With PBEsol, we obtain for a (001)-oriented pyrite palladium diselenide surface (12.4 Å thin film) a surface energy of 0.34 J/m2.
With SevenNet-0 (machine-learned potential), we obtain for a (100)-oriented tetragonal K2MgCl4 surface in I4/mmm (12.3 Å thin film) a surface energy of 0.18 J/m2.
Calculations on orthorhombic titanium dioxide (TiO2) in Pnma with Buckingham (force field) yield a volume of 17.1 Å³/atom. When TiO2 (P42/mnm) is measured, the volume is 10.41 Å³/atom (diffraction).
With PBEsol, we obtain for a (010)-oriented orthorhombic CoWP surface in Pnma (3.7 Å thin film) a surface energy of 2.66 J/m2.
Calculations on a sheet of GaTe in R3m (2 layers) with PBE+D3(BJ) yield an electron effective mass of 0.27 m_e.
Calculations on a sheet of HfZrTaS6 in Cm (1 layer) with PET-OMAD-S (machine-learned potential) (remark: doubtful: it includes the strain energy of another functional's geometry) yield a formation energy of -1.39 eV/atom.
With PBE+D3(BJ), we obtain for the (010) surface of GeSiO4 in Pmn21 (8.7 Å film) (remark: doubtful: it includes the strain energy of another functional's geometry) a surface energy of 1.03 J/m2.
Calculations on InGaAlAs3 in Imm2 with r2SCAN (remark: doubtful: it includes the strain energy of another functional's geometry) yield a formation energy of -0.48 eV/atom.